First-principles data

AlOF (R3m) by r2SCAN+rVV10 -> crystallographic density Dx 3.30 g/cm3, formation energy with respect to competing phases 241 meV atom⁻¹, atomization energy per atom 5.86 eV atom⁻¹
Sc4CO3 (Pm-3m) by r²SCAN -> reflectance difference between polarizations at 633 nm 0 points, average interband ε2 from 800 to 2500 nm 11.1, ⟨σ_abs⟩/V over the 700–1350 nm band for a small sphere in H₂O 12.7 μm² per μm³, ⟨σ_abs⟩/V over the 400–700 nm band for a small sphere in H₂O 35.6 μm² per μm³
Na2Li2Ca8BiSb3O4 (Pmmm) by G0W0 with spin-orbit coupling -> computed band gap Eg 1.45 eV
CaPb4Se5 (P4/nmm) by AMSET without the carriers' screening of phonons (r2SCAN's bands fitted to HSE06's, with spin-orbit coupling) -> Fröhlich scattering fraction for holes in the impurity-free crystal at 600 K 98 %, ratio of the maximum p-type power factor along the best axis to the worst-axis power factor at the same carrier concentration (AMSET, 600 K) 505.8, maximum p-type power factor along the best axis at 600 K from AMSET 14.1 μW/(cm K²), AMSET electrical conductivity at 600 K for a hole concentration of 10¹⁹ cm⁻³ 100 S/cm, μp from AMSET at 600 K and 10¹⁹ holes/cm³ 63 cm²/Vs
Sc3ZnB4 (Pmmm), spin-orbit: if heavy by phonons alone in r2SCAN, at 300 K -> resistivity due to electron-phonon scattering at 300 K 21.93 uOhm cm, electron MFP at 300 K (r²SCAN, incl. SOC correction if any) 7.0 nm
Ti2TaSb (Ama2) by r2SCAN+rVV10 -> atomic volume 17.8 Å3/atom
Rb2PtC2 (P4122) by r²SCAN -> net magnetic moment μ 0.00 μB/atom
Tb8P2Se7 (P-31m) by r²SCAN (remark: 4f levels left out) -> computed band gap Eg 0.00 eV
LuBeF5 (Pnma) by PBE0 -> electronic part of the relative permittivity (εel) 2.06, lowest zone-center optical phonon frequency 45 cm⁻¹, highest zone-centre vibrational frequency including the LO shift 948 cm⁻¹
NiHfSi2O7 (C2), temperature: 300 by Boltzmann equation in r2SCAN+U -> mean relative phonon linewidth at 300 K (BTE, r2SCAN+U) 2.60 %, off-diagonal share of the phonon thermal conductivity at 300 K in an r2SCAN+U BTE calculation 9.00 %
BeCN2 (Cmc21), temperature: 300 by Boltzmann equation in r2SCAN -> r²SCAN-calculated mean κph at 300 K 89.0 W/(m·K), r2SCAN BTE phonon thermal conductivity κph in the direction of poorest heat conduction at 300 K 55.29 W/(m·K), lattice thermal conductivity anisotropy ratio κ_max/κ_min at 300 K (BTE, r2SCAN) 2.51, mean fractional phonon linewidth at T = 300 K from r²SCAN Boltzmann transport calculations 0.58 %, off-diagonal share of the lattice thermal conductivity at 300 K from r2SCAN Boltzmann transport 0.27 %
(010) Al5RhTe3O18 surface (Cmm2) by r²SCAN -> surface formation energy 1.58 J m⁻²
Ba3Si4P6 (P21/m) by HSE06 with spin-orbit coupling where it matters, over all directions -> effective mass of electrons 0.41 m_0
Rb2LiSi4As5Te2 (Cmc21) by LDA -> compression modulus 32 GPa
Sc4ZrP5 (P63/mmc), spin-orbit: if heavy by anisotropic Eliashberg theory in r2SCAN -> r2SCAN superconducting critical temperature from the anisotropic Eliashberg equations with any spin–orbit coupling (SOC) correction applied 8.2 K
InSiTe3 (R-3), temperature: 300 by Boltzmann equation in r2SCAN+rVV10 -> average lattice thermal conductivity at 300 K from the Boltzmann transport equation with r2SCAN 1.87 W/(m·K), r2SCAN BTE phonon thermal conductivity κph in the direction of poorest heat conduction at 300 K 0.83 W/(m·K), lattice thermal conductivity anisotropy ratio κ_max/κ_min at 300 K (BTE, r2SCAN) 2.89, mean fractional phonon linewidth at T = 300 K from r²SCAN Boltzmann transport calculations 2.18 %, off-diagonal share of the lattice thermal conductivity at 300 K from r2SCAN Boltzmann transport 5.54 %; vs experiment: InSiTe3 (P-3): thermal conductivity = 0.75 W/(m K) (polycrystal, 95% dense, 295 K, laser flash)